PBEsol+D3(BJ) predicts that B substituting for Ga (site 2 of 7) in Ga7AlP8 [Cm] (14.3% B) has a calculated widest DOS gap near the Fermi level EF of 0.332 eV and a calculated energy separation between the highest filled and lowest empty states of 0.332 eV.
r2SCANh gives Fe substituting for Si (FeSi) (site 1 of 3) in orthorhombic BaSi2 (1 in 32) a calculated widest DOS gap near the Fermi level EF of 0.888 eV, a calculated energy separation between the highest filled and lowest empty states of 0.888 eV, a net spin magnetic moment per cell of 4 μ_B and a largest atomic spin magnetic moment of 3.195 μ_B. When undoped BaSi2 (Pnma) is measured, the band gap is 1.3 eV.
LDA gives Se substituting for Zn (SeZn) in wurtzite ZnS (1 in 18) a calculated widest DOS gap near the Fermi level EF of 1.286 eV and a calculated energy separation between the highest filled and lowest empty states of 1.286 eV. Experiment gives undoped ZnS (2H, P63mc) a band gap of 3.91 eV (2 K, gap at Gamma).
PBEsol predicts that a neutral O vacancy (VO) in PbB2ZrO6 [R-3] (30-atom cell) has a calculated widest DOS gap near the Fermi level EF of 2.054 eV and a calculated energy separation between the highest filled and lowest empty states of 2.054 eV.
r2SCAN+D4 gives Ga substituting for C in KAgCO3 [Ibca] (1 in 4) a calculated widest DOS gap near the Fermi level EF of 2.640 eV and a calculated energy separation between the highest filled and lowest empty states of 0.000 eV.
LDA gives Al5GaP2As4 [P3m1] a calculated widest DOS gap near the Fermi level EF of 1.348 eV and a calculated energy separation between the highest filled and lowest empty states of 1.348 eV.
PBEsol predicts that Zn substituting for Te (ZnTe) (4-fold site) in Ga2Te5 [I4/m] (1 in 20) has a calculated widest DOS gap near the Fermi level EF of 0.640 eV and a calculated energy separation between the highest filled and lowest empty states of 0.640 eV. In experiments on Ga2Te5 (I4/m), the smallest direct gap is 1.36 eV (film, optical absorption corrected for scattering).
r²SCAN predicts that Ge substituting for P (GeP) in a sheet of CaPS3 (1 in 6) (remark: doubtful: the cell's symmetry or starting geometry may have kept it from a lower structure) has a calculated widest DOS gap near the Fermi level EF of 2.167 eV and a calculated energy separation between the highest filled and lowest empty states of 0.710 eV.
N12 gives Sn substituting for P (SnP) (site 2 of 2) in Ga6P5As [P31m] (1 in 15) a calculated widest DOS gap near the Fermi level EF of 0.936 eV and a calculated energy separation between the highest filled and lowest empty states of 0.000 eV.
HSE06 gives FeAsO4 [C2] a calculated widest DOS gap near the Fermi level EF of 4.537 eV, a calculated energy separation between the highest filled and lowest empty states of 4.537 eV and a largest atomic spin magnetic moment of 4.010 μ_B. When FeAsO4 (P21/c) is measured, the ordered moment is 4.01 μB (for Fe, 4.2 K, time-of-flight neutron powder diffraction).
HSE06 gives F substituting for O (FO) in HfO2 [Pbcn] (1 in 16) a calculated widest DOS gap near the Fermi level EF of 6.079 eV and a calculated energy separation between the highest filled and lowest empty states of 0.000 eV. Experiment gives undoped HfO2 (phase not stated) a band gap of 5.68 eV.
HSE06 gives CaSrGe [F-43m] a calculated widest DOS gap near the Fermi level EF of 0.925 eV and a calculated energy separation between the highest filled and lowest empty states of 0.925 eV.
vdW-DF predicts that Ga substituting for Sn (GaSn) in SnCaF6 [Fm-3m] (1 in 4) has a calculated widest DOS gap near the Fermi level EF of 5.323 eV and a calculated energy separation between the highest filled and lowest empty states of 0.000 eV.
HSE06 gives Ga substituting for C (GaC) in SiC2N4 [Pn-3m] (1 in 16) a calculated widest DOS gap near the Fermi level EF of 3.661 eV, a calculated energy separation between the highest filled and lowest empty states of 1.167 eV, a net spin magnetic moment per cell of 1 μ_B and a largest atomic spin magnetic moment of 0.330 μ_B.
HSE06 predicts that Cd substituting for Zn (CdZn) in ZnTe [F-43m] (3.7% Cd) has a calculated widest DOS gap near the Fermi level EF of 2.113 eV and a calculated energy separation between the highest filled and lowest empty states of 2.113 eV. Experimentally, undoped ZnTe (cubic, F-43m) has a band gap of 2.28 eV (300 K, direct).
HSE06 predicts that Mg substituting for Al in AlNbO4 [P2/c] (1 in 8) (remark: doubtful: the k-mesh, or the interpolation on it, may be too coarse) has a calculated widest DOS gap near the Fermi level EF of 4.690 eV, a net spin magnetic moment per cell of 0.258 μ_B and a largest atomic spin magnetic moment of 0.031 μ_B.
HSE06 gives a neutral O vacancy (VO) (3-fold site) in Ti2Al2BaO8 [P-3] (26-atom cell) a calculated widest DOS gap near the Fermi level EF of 3.164 eV and a calculated energy separation between the highest filled and lowest empty states of 3.164 eV.
r²SCAN predicts that SiN2 [Pa-3] has a calculated widest DOS gap near the Fermi level EF of 5.767 eV and a calculated energy separation between the highest filled and lowest empty states of 5.767 eV.
HSE12 predicts that Bi substituting for Ni (BiNi) in AlNiLa3S7 [P63] (1 in 4) (remark: not the ground state; doubtful) has a calculated widest DOS gap near the Fermi level EF of 2.197 eV.
r2SCAN+D3(BJ) gives Cd5Hg3Te8 [Cm] a calculated widest DOS gap near the Fermi level EF of 0.402 eV and a calculated energy separation between the highest filled and lowest empty states of 0.402 eV.
M05 predicts that a neutral Ga vacancy (VGa) in Al3GaP3Sb [P3m1] (32-atom cell) (remark: doubtful: the moment doesn't fit the electron count, so bands are partly filled on this k-mesh) has a calculated widest DOS gap near the Fermi level EF of 0.510 eV, a calculated energy separation between the highest filled and lowest empty states of 0.000 eV, a net spin magnetic moment per cell of 2 μ_B and a largest atomic spin magnetic moment of 0.239 μ_B.
r²SCAN gives S substituting for As in RbK2Cu3As2 [R-3m] (1 in 8) a calculated widest DOS gap near the Fermi level EF of 1.335 eV and a calculated energy separation between the highest filled and lowest empty states of 0.000 eV.
HSE06 gives Mg substituting for Sc (MgSc) (site 2 of 2) in Al2ScN3 [Cm] (1 in 6) a calculated widest DOS gap near the Fermi level EF of 3.989 eV, a calculated energy separation between the highest filled and lowest empty states of 0.560 eV, a net spin magnetic moment per cell of 1 μ_B and a largest atomic spin magnetic moment of 0.289 μ_B.
SCAN+rVV10 gives a neutral S-on-Se antisite in Sn5S8Se2 [P-3m1] (45-atom cell) a calculated widest DOS gap near the Fermi level EF of 1.072 eV and a calculated energy separation between the highest filled and lowest empty states of 1.072 eV. When undoped SnS1.6Se0.4 (alloy, P-3m1) is measured, the optical gap is 1.9 eV (300 K, piezoreflectance).